First-principles data

When SnPt$_2$Ti$_2$Si (space group P$\bar{4}$m2) is calculated with HSE06 (remark: doubtful), the electron effective mass is 1.92 m₀.

We ran r²SCAN on Al$_2$NP (space group P3m1) and found that its cell parameter a is 3.473 Å, its length of lattice vector c is 17.17 Å, its density ρ is 2.747 g/cm3, its average distance from each atom to its closest neighbor is 2.033 Å, its distance from phosphorus to the closest atom in its first coordination shell is 2.240 Å and its maximum first-shell bond length around phosphorus is 2.366 Å.

When MgCuAl (space group Imma) (at 15 GPa) is calculated with PBEsol (remark: without LO-TO splitting), the highest phonon wavenumber at q = 0 (without LO–TO splitting) is 535 1/cm.

When Ag$_2$PtHf (space group I4/mmm) is calculated with HSE06, the lowest Γ-point phonon frequency excluding acoustic modes (imaginary reported as negative) is 90.31 1/cm.

We ran PET-MAD-S 1.6 (machine-learned potential) on Hg$_3$Cd$_3$Se$_2$S$_4$ (space group Cm) and found that its ΔH$_f$ is -0.51 eV per atom.

When LiNaRb$_2$Se$_2$ (space group P$\bar{4}$m2) (fixed Rb$_2$NaLiS$_2$ cell) is calculated with PBEsol+D3, the calculated E$_g$ is 2.48 eV.

We ran r²SCAN on Ru$_4$Sr$_2$Si$_2$AsP (space group Amm2) (uniaxial [010] strain of -1%) and found that its cell parameter a is 5.919 Å, its lattice constant b is 5.852 Å, its length of lattice vector c is 10.57 Å, its density ρ is 6.727 g/cm3, its average distance from each atom to its closest neighbor is 2.517 Å and its distance from phosphorus to the closest atom in its first coordination shell is 2.304 Å.

We ran PBEsol on CuSi$_2$ (space group P4/mmm) and found that its density of states within about 0.2 eV of the Fermi energy is 0.312 states/eV per atom and its ⟨v$_F$⟩ is 12.02 10⁵ m/s.

When LaIr2Ga2 (space group I4/mmm) is calculated with HSE06, the lowest Γ-point phonon frequency excluding acoustic modes (imaginary reported as negative) is 92.91 1/cm.

We ran RS-DDH on GaInCs$_2$Se$_4$ (space group C2) and found that its calculated E$_g$ is 3.88 eV.

We ran r²SCAN on ZnNaAsO$_4$ (space group I$\bar{4}$) (uniaxial ε_[100] = +2%, ε$_⊥$ = 0) and found that its lowest Γ-point phonon frequency excluding acoustic modes (imaginary reported as negative) is 102.9 1/cm, its relative permittivity ε$_r$ (electronic contribution, averaged over directions) is 2.734 and its long-wavelength index of refraction (isotropic average) is 1.653.

When Ag$_3$Sb (space group Pmmn) ((010)-plane biaxial strain: +0.75%) is calculated with HSE06, the V/N is 19.8 Å^3/atom. Experiment gives unstrained Ag3Sb (Pmmn) a volume of 19.03 Å³/atom (diffraction).

We ran PET-OMat-S (machine-learned potential) on AlSc$_2$Ga$_2$N$_5$ (space group R3m) and found that its bulk modulus B$_0$ is 202 GPa.

We ran r2SCAN+D3(BJ) on PSF$_3$ (space group Pmn2$_1$) (at 0.5 GPa) (remark: without LO-TO splitting) and found that its highest phonon wavenumber at q = 0 (without LO–TO splitting) is 954 1/cm.

We ran rMS-RPBEl on ZnLa$_3$ (space group P4/mmm) (remark: doubtful: it includes the strain energy of another functional's geometry) and found that its ΔH$_f$ is -0.16 eV per atom.

When Cd$_2$Hg$_2$SeTe$_3$ (space group Amm2) is calculated with PBEsol, the ΔH$_f$ is -0.28 eV per atom.